## caesium tetrabromocadmate (Cs$_{2}$CdBr$_{4}$) (space group Pnma)
r2SCAN+rVV10 results
cell volume per atom: 39 Å3/atom
expt.: volume = 40.60 Å³/atom (diffraction)

## SrMnCmO$_{4}$ (space group I4mm)
r2SCAN results
volumetric mass density: 8.26 g/cm³
energy above the convex hull of competing phases: 29 meV per atom
energy of cohesion: 5.79 eV per atom
total DOS at the Fermi energy: 0.14 per eV per atom

## NaLu2CuS4 (space group C2/m)
r2SCAN results
net magnetization: 0.0 Bohr magnetons per atom

## thallium strontium tin sulfide (Tl$_{2}$Sr$_{2}$SnS$_{4}$) (space group P$\bar{3}$m1)
r2SCAN+rVV10 results
cell volume per atom: 28 Å3/atom

## chalcopyrite CuGaS2 (space group I-42d)
r2SCAN+rVV10 results
decomposition energy for release of solid S: 1.26 eV per S atom
first-stage gravimetric sulfur release capacity: 20.3 %

## Na$_{4}$PdSe$_{2}$S (space group C2/m)
optB86b-vdW results
volumetric mass density: 3.67 g/cm³

## rubidium vanadium fluoride (Rb$_{3}$VF$_{6}$) (space group R$\bar{3}$m)
r2SCAN+U results
volumetric mass density: 3.60 g/cm³
energy above the convex hull of competing phases: 8 meV per atom

## Li$_{3}$SbSe$_{4}$ (space group P$\bar{4}$3m)
HSE06 with spin-orbit coupling results
CBM Rashba splitting coefficient calculated with HSE06: 0.00 eV Å
HSE06 VBM valley splitting: 0.000 meV
E$_{g}$^dir − E$_{g}$ (HSE06+SOC): 0.02 eV